DFT results

Task: estimate the PBEsol result for Cr substituting for V (site 3 of 3) in V3SnO8 (P1) (1 in 9) (remark: doubtful: it relaxed to a cell whose proportions differ from the given one's by over 8%).
Answer: mean density of states in a window of roughly ±0.4 eV centred on EF 0.354 states/eV per atom, spin polarization near the Fermi level 71.40 %, net spin magnetic moment per cell 10 μB and largest local spin magnetic moment μ_spin 2.274 μB

Q: What does r2SCAN give for the Au2CuNi3Sn6(10-10) surface (P-31m) (film 12.2 angstroms in thickness)?
A: The E_surf is 1.06 J/m2.

Q: What does vdW-DF-cx give for double perovskite Ba2CoMoO6?
A: The mean density of states in a window of roughly ±0.4 eV centred on EF is 0.339 states/eV per atom, the spin polarization near the Fermi level is -86.68 % and the largest local spin magnetic moment μ_spin is 2.553 μB.
When it is measured, the ordered moment is 2 μB (for Co, 4 K, neutron diffraction).

Task: estimate the r2SCAN+rVV10 result for neutral hydrogen in an interstitial position (H(i)) in S2SeZn3 (P63mc) (48 atoms/cell).
Answer: calculated largest Eg near the Fermi energy 2.085 eV and calculated energy separation between the highest filled and lowest empty states 0.000 eV

Q: What does HSE06 give for the Ag2PdSc3(101) surface (P4/mmm) (film 9.5 angstroms in thickness)?
A: The calculated energy band gap is 0.00 eV.

Task: estimate the r2SCAN result for Hf5Sn3 (P63/mcm).
Answer: mean density of states in a window of roughly ±0.4 eV centred on EF 0.548 states/eV per atom

Q: What does HSE06 give for the neutral sulfur self-interstitial (S(i)) in S5SeZn6 (Pm) (24 atoms/cell)?
A: The largest atomic shift in the host crystal is 1.261 Å.

Task: estimate the PET-OMat-S (machine-learned potential) result for AgAl6Cu2Ni (Cm).
Answer: arithmetic mean of the Voigt and Reuss shear moduli 54.13 GPa, Hill Young's modulus EH 138.3 GPa, Poisson's ratio νH in the Hill approximation 0.277, vL (polycrystal) 5.958 km s⁻¹, shear sound speed (polycrystalline) 3.308 km s⁻¹ and Debye temperature ΘD from the average sound velocity 441.9 K

Task: estimate the PBEsol result for the (010) surface of Ga3Al2P5 (Imm2) (9.6 Å film).
Answer: IP 5.57 eV

Task: estimate the HSEsol result for Au substituting for In in wolframite InTaO4 (P2/c) (1 in 4).
Answer: calculated largest Eg near the Fermi energy 1.929 eV and calculated energy separation between the highest filled and lowest empty states 1.349 eV

Task: estimate the LDA result for the CrB-type yttrium monosilicide(001) surface (film 11.4 angstroms in thickness).
Answer: WF 3.44 eV

Q: What does PBEsol give for HfP3Y2 (I4/mmm)?
A: The single-crystal elastic constant C33 is 280.3 GPa, the single-crystal elastic constant C44 is 53.03 GPa, the Poisson's ratio νH in the Hill approximation is 0.226, the vL (polycrystal) is 5.824 km s⁻¹, the shear sound speed (polycrystalline) is 3.466 km s⁻¹ and the Debye temperature ΘD from the average sound velocity is 419.4 K.

Q: What does PBEsol give for the (010) surface of Cu2SnS3 (Fdd2) (17.1 Å film)?
A: The IP is 4.85 eV.
Experiment gives Cu2SnS3 (Cc) an ionisation energy of 5.18 eV (powder, photoemission yield spectroscopy).

Q: What does HSE03 give for the SbTi3(101) surface (I4/mcm) (film 9.3 angstroms in thickness)?
A: The mean density of states in a window of roughly ±0.2 eV centred on EF is 0.679 states/eV per atom.

Task: estimate the r2SCAN result for Te3V2 (R-3c).
Answer: a-axis lattice constant 6.883 Å and cell parameter along the c axis 18.08 Å

Q: What does PBEsol give for the Bi2GaHf3Zr3(10-10) surface (P-62m) (film 6.6 angstroms in thickness)?
A: The mean density of states in a window of roughly ±0.2 eV centred on EF is 1.204 states/eV per atom.

Q: What does LDA give for an atomically thin sheet of NbS6SnW (Cm) (2 monolayers)?
A: The WF is 6.08 eV.

Q: What does PBEsol give for the Al2Ir2NiRu3(110) surface (P4/mmm) (film 5.8 angstroms in thickness)?
A: The E_surf is 2.87 J/m2.

Task: estimate the LDA result for the CaIrRhSn2(100) surface (P4/nmm) (film 6.6 angstroms in thickness).
Answer: mean density of states in a window of roughly ±0.2 eV centred on EF 0.506 states/eV per atom

Q: What does r2SCAN+D3(BJ) give for a neutral indium-on-gallium antisite (InGa) (site 3 of 3) in ordered In0.5Ga0.5Se0.5Te0.5 (P3m1) (36 atoms per supercell, pure elements as reference)?
A: The E_f is -0.29 eV.

Task: estimate the HSE06 result for a neutral titanium-on-magnesium antisite (TiMg) (site 2 of 2) in H16Mg7Ti (Fm-3m) (24 atoms per supercell, pure elements as reference) (remark: doubtful: it includes the strain energy of another functional's geometry).
Answer: E_f -1.45 eV

Q: What does LDA give for the SbSc2Se(001) surface (Pmmn) (film 13.8 angstroms in thickness)?
A: The calculated energy band gap is 0.00 eV.

Task: estimate the r2SCAN result for Ca2Rh2In7Sn (Pmm2) (middle pair) (remark: doubtful: the cell, or its vacuum, may be too small for this result).
Answer: E(pair) − E(isolated defects) 0.168 eV

Q: What does HSE06 give for the CsSe3Sn(100) surface (P-1) (film 17.7 angstroms in thickness)?
A: The calculated energy band gap is 2.13 eV.

Q: What does HSE06 give for the Au2BiCu2Sn(100) surface (I4mm) (film 8.4 angstroms in thickness) (remark: doubtful: it includes the strain energy of another functional's geometry)?
A: The E_surf is 0.75 J/m2.

Task: estimate the r2SCAN result for Cr2O6Y (P-31m).
Answer: magnetic moment 0.33 Bohr magnetons per atom

Q: What does r2SCAN give for Ca2F11Ni2O (P1) (intermediate pair configuration) (remark: doubtful)?
A: The a-axis lattice constant is 7.822 Å, the unit cell dimension b is 7.474 Å, the cell parameter along the c axis is 7.096 Å and the shortest O···O pair distance d_min is 1.213 Å.

Task: estimate the HSE12s result for the CaGe2Zn3(100) surface (C2/m) (film 14.4 angstroms in thickness) (remark: doubtful: it includes the strain energy of another functional's geometry).
Answer: E_surf 0.90 J/m2

Task: estimate the N12 result for PbGeTeO6 (P312) (remark: doubtful: it includes the strain energy of another functional's geometry).
Answer: enthalpy of formation -1.37 eV per atom

Q: What does PET-MAD-S 1.6 (machine-learned potential) give for Ta substituting for V (13-fold site) in V3Pd2 (I4/mmm) (1 in 15)?
A: The substitution energy E_sub is 0.06 eV.

Task: estimate the PET-MAD-S 1.6 (machine-learned potential) result for the GaRu2Sc3(101) surface (P4/mmm) (film 12.2 angstroms in thickness).
Answer: E_surf 2.20 J/m2

Task: estimate the PET-OMat-S (machine-learned potential) result for CdPbSn2Te4 (C2/m).
Answer: frequency of the lowest Γ-point optical mode (negative values denote imaginary frequencies) 14.29 cm-1